compound & space group & case & theory & V/N [Å^3/atom] & experiment \\
\hline
W$_4$GaAlC$_2$ & P$\bar{6}$m2 & under uniaxial strain of +1% in the [0001] direction & CHGNet 0.3.0 (machine-learned potential) & 13 & - \\
TiTa$_2$IrCo$_8$ & Cm & - & PET-OMat-S (machine-learned potential) & 12 & - \\
ordered Sn$_{0.25}$Si$_{0.25}$Ge$_{0.5}$ & Pm & (100) plane strained biaxially by +0.75% & GFN1-xTB (tight binding) & 26 & - \\
BaCu2O2 & I41/amd & -3% biaxial strain in the (100) plane & CHGNet 0.3.0 (machine-learned potential) & 16 & unstrained BaCu2O2 (I41/amd): volume = 16.48 Å³/atom (diffraction) \\
bcc Co & - & - & EAM (force field) & 11 & Co (Fm-3m): volume = 11.13 Å³/atom (291 K, diffraction) \\
ZrRuC & P$\bar{6}$2m & - & PET-OMat-S (machine-learned potential) & 13 & - \\
thiospinel CuIr2S4 & Fd-3m & -3% biaxial strain in the (001) plane & PBE & 17 & unstrained CuIr2S4 (Fd-3m): volume = 17.05 Å³/atom (295 K, diffraction) \\
pyrite-type NiS$_2$ & - & (001) plane strained biaxially by +2% & r2SCAN & 15 & unstrained NiS2 (Pa-3): volume = 15.32 Å³/atom (295 K, diffraction) \\
Li2NbSe2 & P-4m2 & +2.4% biaxial strain in the (001) plane & r2SCAN & 21 & - \\
TaNb3As2Sb2 & Pmm2 & - & SevenNet-l3i5 (machine-learned potential) & 20 & - \\
BeCd$_4$Zn$_3$Te$_8$ & Pm & - & LDA & 29 & - \\
BiIn$_2$GaO$_6$ & R3 & - & vdW-DF & 14 & - \\
CuAu-ordered GaP$_{0.5}$As$_{0.5}$ & - & - & PBE+D3(BJ) & 21 & - \\
SrNb$_2$C$_2$ & P2/m & (010) plane strained biaxially by -1% & r2SCAN & 17 & - \\
ordered ZnSe$_{0.6}$Te$_{0.4}$ & Imm2 & under uniaxial strain of +2% in the [001] direction & Stillinger-Weber (force field) & 25 & - \\
CaPb3 & Pm-3m & - & PBEsol & 29 & volume = 29.25 Å³/atom (diffraction) \\
PbGe$_2$Se$_3$ & Immm & - & MACE-MPA-0 (machine-learned potential) & 25 & - \\
rock salt YS & Fm$\bar{3}$m & - & PET-OMAD-S (machine-learned potential) & 20 & volume = 20.65 Å³/atom (diffraction) \\
TaNb$_2$AsO$_{10}$ & Pm & under uniaxial strain of -3% in the [010] direction & PBEsol & 13 & - \\
SrBPF$_{10}$ & P$\bar{6}$2m & - & PBE & 14 & - \\
8H-SiC & P6$_3$mc & under uniaxial strain of -0.8% in the [1$\bar{1}$00] direction & PBE & 10 & unstrained SiC (8-layer polytype, P63mc): volume = 10.34 Å³/atom (diffraction) \\
ordered InP$_{0.5}$As$_{0.5}$ & P$\bar{4}$m2 & - & LDA & 26 & - \\
TiIn$_3$O$_6$ & R3 & - & PBE & 13 & - \\
ordered InP$_{0.2}$Sb$_{0.8}$ & R3m & - & PET-OMat-S (machine-learned potential) & 34 & - \\